At the r2SCAN level, ZrTi₂H₃ (R3̄m) shows a highest vibration at Γ, without the longitudinal shift of 1459 cm⁻¹, a lowest optical vibration of 135 cm⁻¹ and a frequency of H in step with its own copies of 1252 cm⁻¹.

At the r2SCAN level, Hf₂PdH₂ (I4/mmm) shows a highest vibration at Γ, without the longitudinal shift of 1209 cm⁻¹, a lowest optical vibration of 99 cm⁻¹ and a frequency of H with the other atoms held of 1150 cm⁻¹.

According to r2SCAN, LiPdH₂ (R3̄m) has a highest vibration at Γ, without the longitudinal shift of 1050 cm⁻¹, a lowest optical vibration of 221 cm⁻¹ and a frequency of H in step with its own copies of 655 cm⁻¹.

According to r²SCAN+rVV10, MgCl2 (Pnnm) has a highest vibration at Γ, without the longitudinal shift of 322 cm⁻¹, a frequency of the strongest Raman line of 68 cm⁻¹, a scattering efficiency of the strongest Raman line above 50 cm⁻¹ of 14.2 10⁻⁹ per cm and steradian, a scattering efficiency of all the Raman lines above 50 cm⁻¹, longitudinal ones aside of 24.3 10⁻⁹ per cm and steradian and a share of the strongest Raman line in the area of all above 50 cm⁻¹, longitudinal ones aside of 59 %.

According to r2SCAN, TiWB4 (Immm) has a highest vibration at Γ, without the longitudinal shift of 871 cm⁻¹, a lowest optical vibration of 178 cm⁻¹ and a root-mean-square frequency of the vibrations of 545 cm⁻¹.

According to r2SCAN, Li₆ScAl₂ (P3̄m1) has a highest vibration at Γ, without the longitudinal shift of 411 cm⁻¹, a lowest optical vibration of 141 cm⁻¹ and a root-mean-square frequency of the vibrations of 288 cm⁻¹.

At the r2SCAN level, Rh₃InH (Pm3̄m) shows a highest vibration at Γ, without the longitudinal shift of 542 cm⁻¹, a lowest optical vibration of 133 cm⁻¹ and a frequency of H in step with its own copies of 531 cm⁻¹.

In experiments on K2TeCl6 (phase not stated), the highest zone-centre phonon is 301 cm⁻¹ (Raman-active A1g Te-Cl stretch, IR and Raman). According to r²SCAN+rVV10, monoclinic K₂TeCl₆ has a highest vibration at Γ, without the longitudinal shift of 284 cm⁻¹, a strongest Raman line between 120 and 400 cm⁻¹ of 284 cm⁻¹, a scattering efficiency of the strongest Raman line between 120 and 400 cm⁻¹ of 639.7 10⁻⁹ per cm and steradian, a scattering efficiency of all the Raman lines between 120 and 400 cm⁻¹, longitudinal ones aside of 1719.1 10⁻⁹ per cm and steradian and a share of the strongest Raman line between 120 and 400 cm⁻¹ in the spectrum's area of 33 %.

At the r2SCAN level, TlAgTe2 (I-4m2) shows a highest vibration at Γ, without the longitudinal shift of 177 cm⁻¹ and a lowest optical vibration of -41 cm⁻¹.

According to r2SCAN, CsRbHfCl₆ (F4̄3m) has a highest vibration at Γ, without the longitudinal shift of 329 cm⁻¹, a strongest Raman line between 120 and 400 cm⁻¹ of 164 cm⁻¹, a scattering efficiency of the strongest Raman line between 120 and 400 cm⁻¹ of 174.6 10⁻⁹ per cm and steradian, a scattering efficiency of all the Raman lines between 120 and 400 cm⁻¹, longitudinal ones aside of 277.3 10⁻⁹ per cm and steradian and a share of the strongest Raman line between 120 and 400 cm⁻¹ in the spectrum's area of 62 %.

Experimentally, Sr3(PO4)2 (R-3m) has a highest zone-centre phonon of 1071 cm⁻¹ (powder, Raman). According to r2SCAN, alpha-Sr₃(PO₄)₂ has a highest vibration at Γ, without the longitudinal shift of 1070 cm⁻¹, a strongest Raman line between 700 and 1400 cm⁻¹ of 951 cm⁻¹, a scattering efficiency of the strongest Raman line between 700 and 1400 cm⁻¹ of 58.5 10⁻⁹ per cm and steradian, a scattering efficiency of all the Raman lines between 700 and 1400 cm⁻¹, longitudinal ones aside of 75.8 10⁻⁹ per cm and steradian and a share of the strongest Raman line between 700 and 1400 cm⁻¹ in the spectrum's area of 46 %.

According to r2SCAN, MoH₂ (P6₃mc) has a highest vibration at Γ, without the longitudinal shift of 1500 cm⁻¹, a lowest optical vibration of 181 cm⁻¹ and a frequency of H in step with its own copies of 1192 cm⁻¹.

According to r²SCAN+U, MgCo₂O₄ (Fd3̄m) has a highest vibration at Γ, without the longitudinal shift of 727 cm⁻¹, a frequency of the strongest infrared line of 553 cm⁻¹, a share of the strongest infrared line in the strength of all of 59 %, a strength of the strongest infrared line of 2088 km/mol per formula unit and a strength per volume of all the infrared lines of 53.25 km/mol per Å³.

According to r2SCAN, Li₂NiOs₃Si₂ (P4̄m2) has a highest vibration at Γ, without the longitudinal shift of 583 cm⁻¹, a lowest optical vibration of 81 cm⁻¹ and a root-mean-square frequency of the vibrations of 328 cm⁻¹.

According to r²SCAN+rVV10, CsBa2HfS4Cl (I4/mcm) has a highest vibration at Γ, without the longitudinal shift of 406 cm⁻¹, a scattering efficiency of the strongest Raman line between 120 and 400 cm⁻¹ of 83.3 10⁻⁹ per cm and steradian, a scattering efficiency of all the Raman lines between 120 and 400 cm⁻¹, longitudinal ones aside of 189.3 10⁻⁹ per cm and steradian and a share of the strongest Raman line between 120 and 400 cm⁻¹ in the spectrum's area of 18 %.

At the r2SCAN level, K₂Pb₂S₃ (P2/c) shows a highest vibration at Γ, without the longitudinal shift of 268 cm⁻¹, a frequency of the strongest infrared line of 198 cm⁻¹, a share of the strongest infrared line in the strength of all of 31 %, a strength of the strongest infrared line of 703 km/mol per formula unit and a strength per volume of all the infrared lines of 9.73 km/mol per Å³.

According to r2SCAN, Sr₂Hf(CN₂)₄ (Pmna) has a highest vibration at Γ, without the longitudinal shift of 2245 cm⁻¹, a strongest infrared line between 1800 and 2500 cm⁻¹ of 2106 cm⁻¹, a share of the strongest infrared line between 1800 and 2500 cm⁻¹ in the strength of all of 31 %, a strength of the strongest infrared line between 1800 and 2500 cm⁻¹ of 7972 km/mol per formula unit and a strength per volume of all the infrared lines between 1800 and 2500 cm⁻¹ of 82.76 km/mol per Å³.

At the r2SCAN level, AuTi₅N₄ (R3̄m) shows a highest vibration at Γ, without the longitudinal shift of 582 cm⁻¹, a lowest optical vibration of 66 cm⁻¹ and a root-mean-square frequency of the vibrations of 367 cm⁻¹.

At the r²SCAN+rVV10 level, BaCu₂Sb₂ (P4/nmm) shows a highest vibration at Γ, without the longitudinal shift of 172 cm⁻¹, a lowest optical vibration of 32 cm⁻¹ and a frequency of Ba in step with its own copies of 92 cm⁻¹.

According to r2SCAN, NiSi₄ (P3m1) has a highest vibration at Γ, without the longitudinal shift of 506 cm⁻¹, a lowest optical vibration of 30 cm⁻¹ and a root-mean-square frequency of the vibrations of 303 cm⁻¹.

According to r2SCAN, Sr₂PdO₃ (Immm) has a highest vibration at Γ, without the longitudinal shift of 624 cm⁻¹.

At the r2SCAN level, Lu₂ScRhC₄ (Immm) shows a highest vibration at Γ, without the longitudinal shift of 1093 cm⁻¹, a lowest optical vibration of 126 cm⁻¹ and a root-mean-square frequency of the vibrations of 440 cm⁻¹.

According to r²SCAN+rVV10, Li₈BaAu (Pmmm) has a highest vibration at Γ, without the longitudinal shift of 385 cm⁻¹, a lowest optical vibration of 32 cm⁻¹ and a frequency of Ba in step with its own copies of 55 cm⁻¹.

At the r2SCAN level, BiTaO₄ (C2/c) shows a highest vibration at Γ, without the longitudinal shift of 764 cm⁻¹, a strongest Raman line between 700 and 1400 cm⁻¹ of 748 cm⁻¹, a scattering efficiency of the strongest Raman line between 700 and 1400 cm⁻¹ of 266.0 10⁻⁹ per cm and steradian, a scattering efficiency of all the Raman lines between 700 and 1400 cm⁻¹, longitudinal ones aside of 266.0 10⁻⁹ per cm and steradian and a share of the strongest Raman line between 700 and 1400 cm⁻¹ in the spectrum's area of 13 %.